Simulation summary

YOCl (space group P4/nmm), on the lattice of CeOCl
functional: PBE
remark: without LO-TO splitting
highest zone-center phonon: 450 cm-1

SnSi7C8 (space group P3m1), +1.5% shear strain between [0001] and [1-100]
functional: HSE06@PBE
theoretical smallest direct gap: 3.479 eV

Tl2PbSnIBr5 (space group Pmmm)
functional: MACE-MPA-0 (machine-learned potential)
formation energy: -0.89 eV/atom

Ba2SrTi3O9 (space group Pmm2), -3.6% uniaxial strain along [001]
functional: PBE
volume: 12.8 Å³/atom

InGa2BSb4 (space group Pmm2)
functional: PET-OMat-S (machine-learned potential)
formation energy: 0.13 eV/atom

HfSnS2Se2 (space group P3m1), -1% biaxial strain in the (0001) plane
functional: HSE06@PBE
theoretical band gap: 0.82 eV

cubic ZnS, +2% uniaxial strain along [111]
functional: PET-MAD-S 1.6 (machine-learned potential)
remark: without LO-TO splitting
highest zone-center phonon: 274 cm-1
experiment: unstrained ZnS (F-43m): highest zone-centre phonon 277 cm⁻¹ (Raman scattering at room temperature)

Hf4MoN5 (space group R-3m)
functional: PBEsol
remark: doubtful: it includes the strain energy of another functional's geometry
formation energy: -1.81 eV/atom

In2AlP2Sb (space group Imm2)
functional: PET-OMat-S (machine-learned potential)
elastic Debye temperature: 277.5 K

Ni4Bi3Sb (space group P-3m1), P-3m1 order with 25% unlike pairs
functional: WC
density of states within about 0.4 eV of the Fermi level: 0.598 states/eV per atom

RuIr3O8 (space group C2/m), +3% shear strain between [001] and [100]
functional: LDA
density of states within about 0.4 eV of the Fermi level: 0.454 states/eV per atom
energy relative to the unstrained cell: 7.065 meV/atom
shear stress: 7.376 GPa

β-Y2Si2O7 (space group C2/m), -0.75% biaxial strain in the (100) plane
functional: PBEsol
longest distance from O to its first shell of neighbours: 1.643 Å
strain normal to the (100) plane: 0.645 %

Si2GeSn (space group P-4m2)
functional: MACE-MPA-0 (machine-learned potential)
formation energy: 0.11 eV/atom

Co2TiAg (space group Pmm2)
functional: EAM (force field)
remark: doubtful: it relaxed to a cell whose proportions differ from the given one's by over 8%
shear modulus (Hill average): 46.08 GPa
Young's modulus (Hill average): 124.3 GPa
Poisson's ratio (Hill average): 0.348
longitudinal speed of sound in a polycrystal: 5.022 km/s
transverse speed of sound in a polycrystal: 2.423 km/s
elastic Debye temperature: 332.7 K

TiCrCN (space group P4/mmm)
functional: PBE
remark: not the ground state
longitudinal speed of sound in a polycrystal: 9.243 km/s
transverse speed of sound in a polycrystal: 5.589 km/s
elastic Debye temperature: 870.2 K

Li2PbGeS4 (space group C2/m)
functional: PBE
theoretical band gap: 0.00 eV
experiment: Li2PbGeS4 (tetragonal, I-42m): band gap 2.41 eV